First-principles data

AM05 predicts that NbP (I4₁md) has an elastic modulus C44 of 105.7 GPa, a VRH Poisson's ratio of 0.269, an aggregate compressional wave velocity V_P of 7.334 km/s, a polycrystalline shear wave velocity of 4.120 km/s and a θ_D from the mean sound velocity of 547.1 K. Measurements on it find a C44 of 109 GPa (tetragonal non-centrosymmetric, single crystal, 77 K, ultrasound pulse-echo).

MACE-MPA-0 (machine-learned potential) gives BaO2 (I4/mmm) (on the lattice of SrO2) an elastic modulus C44 of 24.09 GPa and a VRH Poisson's ratio of 0.349.

PET-OMat-S (machine-learned potential) predicts that Si₃C₂Ge (P3m1) has an elastic modulus C44 of 43.56 GPa, a VRH Poisson's ratio of 0.324, an estimated Vickers hardness (empirical correlation) of 8.031 GPa, an aggregate compressional wave velocity V_P of 7.332 km/s, a polycrystalline shear wave velocity of 3.740 km/s and a θ_D from the mean sound velocity of 528.3 K.

GFN1-xTB (tight binding) gives TlIn3As4 (P3m1) an elastic modulus C44 of 12.16 GPa.

MACE-MPA-0 (machine-learned potential) gives BaPbNb2O6 (P4/mmm) an elastic modulus C44 of 41.14 GPa, a VRH Poisson's ratio of 0.348, an aggregate compressional wave velocity V_P of 5.751 km/s, a polycrystalline shear wave velocity of 2.777 km/s and a θ_D from the mean sound velocity of 384.1 K.

SevenNet-0 (machine-learned potential) predicts that Ba₂NbSnO₆ (P4/mmm) has an elastic modulus C44 of 64.77 GPa.

PET-OMat-S (machine-learned potential) predicts that HfCrN₂ (P4/mmm) has an elastic modulus C44 of 92.01 GPa, a VRH Poisson's ratio of 0.256, an aggregate compressional wave velocity V_P of 6.197 km/s, a polycrystalline shear wave velocity of 3.547 km/s and a θ_D from the mean sound velocity of 534.3 K.

SevenNet-l3i5 (machine-learned potential) predicts that ScAlAs₂ (P4/mmm) has an elastic modulus C44 of 22.73 GPa, a VRH Poisson's ratio of 0.340, an aggregate compressional wave velocity V_P of 5.131 km/s, a polycrystalline shear wave velocity of 2.529 km/s and a θ_D from the mean sound velocity of 311.8 K.

SevenNet-0 (machine-learned potential) predicts that Hf₄CN₂ (I4/mmm) has an elastic modulus C44 of 69.46 GPa.

PET-OMat-S (machine-learned potential) gives Ga₃PAs₂ (P3m1) an elastic modulus C44 of 35.97 GPa.

PET-OMat-S+D3(BJ) (machine-learned potential) gives In₄Te₂SeS (P3m1) an elastic modulus C44 of 8.69 GPa and a VRH Poisson's ratio of 0.294.

MACE-MPA-0+D3(BJ) (machine-learned potential) gives Ga₅P₂As₂Sb (R3m) an elastic modulus C44 of 31.82 GPa.

PET-OMat-S (machine-learned potential) predicts that PbSnTe₂ (P4/mmm) has an elastic modulus C44 of 9.94 GPa, a VRH Poisson's ratio of 0.283, an aggregate compressional wave velocity V_P of 3.006 km/s, a polycrystalline shear wave velocity of 1.654 km/s and a θ_D from the mean sound velocity of 168.9 K. In experiments on Pb0.50Sn0.50Te (alloy, NaCl structure, Fm-3m), the Debye temperature is 181.7 K (from elastic constants, from room-temperature elastic constants).

LDA gives TiN (lattice fixed to that of ScN) an elastic modulus C44 of 147.7 GPa, a VRH Poisson's ratio of 0.151, an aggregate compressional wave velocity V_P of 7.925 km/s, a polycrystalline shear wave velocity of 5.080 km/s and a θ_D from the mean sound velocity of 749.8 K. In the lab, unstrained TiN (B1, Fm-3m) shows a Debye temperature of 636 K (calorimetric, computed per mole of metal atoms only, low-temperature specific heat). In the lab, unstrained TiN (Fm-3m) shows a longitudinal speed of sound of 9.4 km/s (Brillouin scattering) and a transverse speed of sound of 5.72 km/s (Brillouin scattering). In the lab, unstrained TiN (cubic, Fm-3m) shows a C44 of 163 GPa and a Poisson's ratio of 0.19.

PBE predicts that B2 WMo (Pm-3m) has an elastic modulus C44 of 122.5 GPa, a VRH Poisson's ratio of 0.294, an aggregate compressional wave velocity V_P of 5.654 km/s, a polycrystalline shear wave velocity of 3.054 km/s and a θ_D from the mean sound velocity of 403.0 K.

MACE-MPA-0 (machine-learned potential) predicts that SnSiGe₂ (P-4m2) has an elastic modulus C44 of 27.72 GPa, a VRH Poisson's ratio of 0.320, an estimated Vickers hardness (empirical correlation) of 3.498 GPa, an aggregate compressional wave velocity V_P of 4.251 km/s, a polycrystalline shear wave velocity of 2.185 km/s and a θ_D from the mean sound velocity of 249.2 K.

SevenNet-0 (machine-learned potential) gives Ag₂TaNbO₆ (R3) an elastic modulus C44 of 14.79 GPa, a VRH Poisson's ratio of 0.426, an aggregate compressional wave velocity V_P of 4.420 km/s, a polycrystalline shear wave velocity of 1.588 km/s and a θ_D from the mean sound velocity of 230.2 K.

PBEsol gives cubic perovskite SrFeO₃ (Pm-3m) an elastic modulus C44 of 110.3 GPa, a maximum local spin moment of 2.780 μ_B, a VRH Poisson's ratio of 0.248, an aggregate compressional wave velocity V_P of 7.241 km/s, a polycrystalline shear wave velocity of 4.190 km/s and a θ_D from the mean sound velocity of 623.9 K. Measurements on SrFeO3 (Pm-3m) find an ordered moment of 2.96 μB (cubic perovskite, single crystal, for Fe, 2 K, single-crystal neutron diffraction).

PBE predicts that rock-salt LaBi (lattice fixed to that of LaSb) has an elastic modulus C44 of 16.33 GPa.

Stillinger-Weber (force field) predicts that Hg₅S₄Se (R3m) has an elastic modulus C44 of 20.71 GPa.

PET-MAD-S 1.6 (machine-learned potential) gives SnGeSeTe (P4/mmm) an elastic modulus C44 of 16.18 GPa, a VRH Poisson's ratio of 0.246, an aggregate compressional wave velocity V_P of 3.740 km/s, a polycrystalline shear wave velocity of 2.171 km/s and a θ_D from the mean sound velocity of 238.2 K.

AM05 predicts that Pt has an elastic modulus C44 of 82.90 GPa, a VRH Poisson's ratio of 0.389, an aggregate compressional wave velocity V_P of 4.223 km/s, a polycrystalline shear wave velocity of 1.799 km/s and a θ_D from the mean sound velocity of 246.1 K. Measurements on Pt (Fm-3m) find a C44 of 76.5 GPa (single crystal, 300 K), a Poisson's ratio of 0.39, a longitudinal speed of sound of 4.08 km/s (polycrystal), a transverse speed of sound of 1.67 km/s (298 K) and a Debye temperature of 240 K (calorimetric, low-temperature limit).

r2SCAN gives B2 RuGa an elastic modulus C44 of 122.0 GPa, a VRH Poisson's ratio of 0.306, an aggregate compressional wave velocity V_P of 5.831 km/s, a polycrystalline shear wave velocity of 3.085 km/s and a θ_D from the mean sound velocity of 431.0 K.

SevenNet-l3i5 (machine-learned potential) gives Sr₂MnAlO₆ (P4/mmm) an elastic modulus C44 of 82.15 GPa.

PET-OMat-S (machine-learned potential) gives Ti₅ZrN₆ (P-3m1) an elastic modulus C44 of 168.5 GPa, a VRH Poisson's ratio of 0.263, an aggregate compressional wave velocity V_P of 9.017 km/s, a polycrystalline shear wave velocity of 5.116 km/s and a θ_D from the mean sound velocity of 785.1 K.

PET-OMat-S (machine-learned potential) gives Ba₂FeTaO₆ (P4/mmm) an elastic modulus C44 of 96.51 GPa.

PBE predicts that L12 PtPd₃ has an elastic modulus C44 of 71.65 GPa, a VRH Poisson's ratio of 0.375, an aggregate compressional wave velocity V_P of 4.306 km/s, a polycrystalline shear wave velocity of 1.926 km/s and a θ_D from the mean sound velocity of 260.4 K.

PBE predicts that Hg₆Se₅Te (P3m1) has an elastic modulus C44 of 11.12 GPa, a VRH Poisson's ratio of 0.355, an aggregate compressional wave velocity V_P of 2.765 km/s, a polycrystalline shear wave velocity of 1.311 km/s and a θ_D from the mean sound velocity of 138.8 K.

LDA gives Cu (Fm-3m) an elastic modulus C44 of 98.49 GPa. In experiments on it, the C44 is 75 GPa (from elastic measurements).

MACE-MPA-0 (machine-learned potential) gives CrNiSe₂ (P-3m1) an elastic modulus C44 of 19.78 GPa, a VRH Poisson's ratio of 0.417, an aggregate compressional wave velocity V_P of 3.989 km/s, a polycrystalline shear wave velocity of 1.504 km/s and a θ_D from the mean sound velocity of 198.1 K.

PET-OMat-S (machine-learned potential) gives BAlAs₂ (P3m1) an elastic modulus C44 of 58.44 GPa, a VRH Poisson's ratio of 0.201, an estimated Vickers hardness (empirical correlation) of 9.201 GPa, an aggregate compressional wave velocity V_P of 6.252 km/s, a polycrystalline shear wave velocity of 3.825 km/s and a θ_D from the mean sound velocity of 473.6 K.

PBEsol gives W an elastic modulus C44 of 152.0 GPa, a VRH Poisson's ratio of 0.291, an aggregate compressional wave velocity V_P of 5.259 km/s, a polycrystalline shear wave velocity of 2.855 km/s and a θ_D from the mean sound velocity of 378.8 K. In the lab, it shows a C44 of 157 GPa (bcc, single crystal), a Poisson's ratio of 0.28 (bulk), a longitudinal speed of sound of 5220 m/s (298 K, annealed), a transverse speed of sound of 2.89 km/s (ultrasonic) and a Debye temperature of 312 K (298 K).